DFT results

wurtzite HgTe was studied in WC, where its V/N equals 35 Å^3/atom. As measured, HgTe (F-43m) has a volume of 34.01 Å³/atom (diffraction). Within PET-OMat-S (machine-learned potential), Sb2WO6 (Aea2) (-2% biaxial strain in the (010) plane) (remark: doubtful: it relaxed to a cell whose proportions differ from the given one's by over 8%) is found to have a V/N of 14 Å^3/atom. Experiment gives unstrained Sb2WO6 (P-1) a volume of 14.04 Å³/atom (295 K, diffraction). Within LDA, As4S4TeSe (Imm2) (+3% uniaxial strain along [100]) (remark: doubtful: it relaxed to a cell whose proportions differ from the given one's by over 8%) is found to have a V/N of 24 Å^3/atom. Within GGA-PBEsol, monoclinic HfZrTi₂O₈ (Cm) is found to have a V/N of 13 Å^3/atom. tetragonal Ba₂ZrTiO₆ (P4/mmm) (-0.5% uniaxial strain along [001]) was studied in rigid-ion Morse (force field), where its V/N equals 14 Å^3/atom. CdZnTe2 (P3m1) was studied in optB88-vdW, where its V/N equals 33 Å^3/atom. monoclinic Cs₂PbSe₃ (C2/m) was studied in WC, where its V/N equals 39 Å^3/atom. hexagonal RuIr (P6̄m2) (-0.5% biaxial strain in the (10-10) plane) was studied in PET-OMat-S (machine-learned potential), where its V/N equals 14 Å^3/atom. wurtzite BeTe (+0.75% biaxial strain in the (0001) plane) was studied in GFN1-xTB (tight binding), where its V/N equals 22 Å^3/atom. Within GGA-PBE, orthorhombic La₂FeRh₂Zn (Pnma) is found to have a V/N of 21 Å^3/atom. monoclinic Ni₂PAsS₂ (P2₁) (-2% biaxial strain in the (001) plane) was studied in GGA-PBE, where its V/N equals 15 Å^3/atom. Within GGA-PBE, rhombohedral CuAg₇O₄ (R3̄m) (+1% biaxial strain in the (10-10) plane) is found to have a V/N of 18 Å^3/atom. trigonal Se (P3₂21) (-1% biaxial strain in the (11-20) plane) was studied in PBE+D3(BJ), where its V/N equals 24 Å^3/atom. As measured, unstrained Se (P3221) has a volume of 27.10 Å³/atom (diffraction). cubic InAs (Pa3̄) was studied in RPBE, where its V/N equals 28 Å^3/atom. In experiments on InAs (F-43m), the volume is 27.79 Å³/atom (diffraction). Within PET-OMat-S (machine-learned potential), monoclinic LaYTa₂S₈ (Cm) is found to have a V/N of 24 Å^3/atom. Within GGA-PBEsol, hexagonal HfMoN₂ (P6̄m2) (+1% biaxial strain in the (11-20) plane) is found to have a V/N of 11 Å^3/atom. SrAg2 (Fd-3m) was studied in GGA-PBE, where its V/N equals 25 Å^3/atom. In experiments on SrAg2 (Imma), the volume is 25.57 Å³/atom (diffraction). Within GGA-PBEsol, orthorhombic Pb₂ZrSnO₆ (Amm2) (-3% biaxial strain in the (100) plane) is found to have a V/N of 14 Å^3/atom. rhombohedral Sn₂GeSi (R3m) was studied in GFN1-xTB (tight binding), where its V/N equals 28 Å^3/atom. Within rev-vdW-DF2, trigonal Nb₂Si₃C₃Sn₂ (P3m1) is found to have a V/N of 15 Å^3/atom. η-AuSn4 (Ccce) was studied in GGA-PBEsol, where its V/N equals 25 Å^3/atom. In experiments on AuSn4 (Aea2), the volume is 24.84 Å³/atom (diffraction). orthorhombic Cd₅Ga₃ (Pmmm) was studied in GGA-PBEsol, where its V/N equals 20 Å^3/atom. Within EAM (force field), PdPtNi2 (Cmmm) is found to have a V/N of 13 Å^3/atom. Within PBE+U, Y4Mn9O17 (P1) is found to have a V/N of 13 Å^3/atom.